Calculations on PI3 [R-3] with HSE06@PBE yield a theoretical band-gap energy of 2.62 eV.
With MACE-MPA-0+D3(BJ) (machine-learned potential), we obtain for trigonal CaMg2Sb2 [#164] a bulk modulus B0 of 44 GPa.
Calculations on trigonal ordered Sr0.5Ca0.5Cd2Sb2 [#164] (+1% biaxial strain in the (0001) plane) with WC yield a total density of states (TDOS) at EF of 0.025 states/eV per atom.
With HSE06, we obtain for GeBi3SbSe7 [P3m1] a theoretical minimum direct energy gap of 0.723 eV.
With PET-OMat-S+D3(BJ) (machine-learned potential), we obtain for monoclinic ordered CdS0.25Se0.25Te0.5 [#6] a bulk modulus B0 of 46 GPa.
In experiments on unstrained InGaO3 (P63/mmc), the volume is 11.42 Å³/atom (diffraction). Calculations on InGaO3 [R32] (-0.5% biaxial strain in the (11-20) plane) with PET-OMAD-S (machine-learned potential) yield a cell volume per atom of 11.2 A^3/atom.
Calculations on tetragonal GaBAs2 [#115] with r²SCAN yield an elastic stiffness constant C33 of 193.4 GPa, an elastic stiffness constant C44 of 86.08 GPa, a polycrystalline Poisson's ratio ν (Hill average) of 0.204, an empirically estimated Vickers hardness of 11.07 GPa, a polycrystalline longitudinal sound velocity of 6.088 km/s and an aggregate shear-wave velocity VS of 3.712 km/s.
With rVV10, we obtain for trigonal Ge2V2Te5 [#156] a highest spin magnetic moment among all atomic sites of 2.431 Bohr magnetons and a configurational energy relative to the ordered P-3m1 structure containing 29% unlike pairs of -18.77 meV/atom.